Computed values

compound & symmetry & system & experimental value & functional & average volume per atom [Å^3/atom] \\
\hline
Al2ZnPd5 & Cmmm, orthorhombic & - & - & PBEsol & 14.1 \\
Ti3NO2 & P-3m1, trigonal & - & - & HSE06 & 9.5 \\
Ga2BaSe4 & Cccm, orthorhombic & biaxially strained by +1.5% in the (010) plane & - & PBEsol & 28.7 \\
Nb5CoZn4 & P4/mmm & - & - & PET-OMat-S (machine-learned potential) & 15.9 \\
cubic ZrCuF6 & - & - & - & rev-vdW-DF2 & 16.4 \\
Cu4Pd5 & I4/mmm, tetragonal & biaxially strained by -1% in the (100) plane & - & PBEsol & 13.1 \\
ordered Sc0.4In0.2Ga0.4N & R3m, rhombohedral & under 3 GPa pressure & - & PBEsol & 10.6 \\
Ge4Sb2S7 & R-3m, rhombohedral & - & - & r2SCAN+rVV10 & 21.3 \\
NbSe2 & I41/a & - & NbSe2 (P-6m2): volume = 21.56 Å³/atom (diffraction) & PBEsol & 22.9 \\
AgCdAsS4 & I-4 & - & - & HSE06 & 25.9 \\
B3P2As & P3m1, trigonal & - & - & rSCAN & 12.3 \\
La2Fe2O3S2 & I4/mmm & +2.4% uniaxial strain along [110] & - & PET-OMat-S (machine-learned potential) & 17.1 \\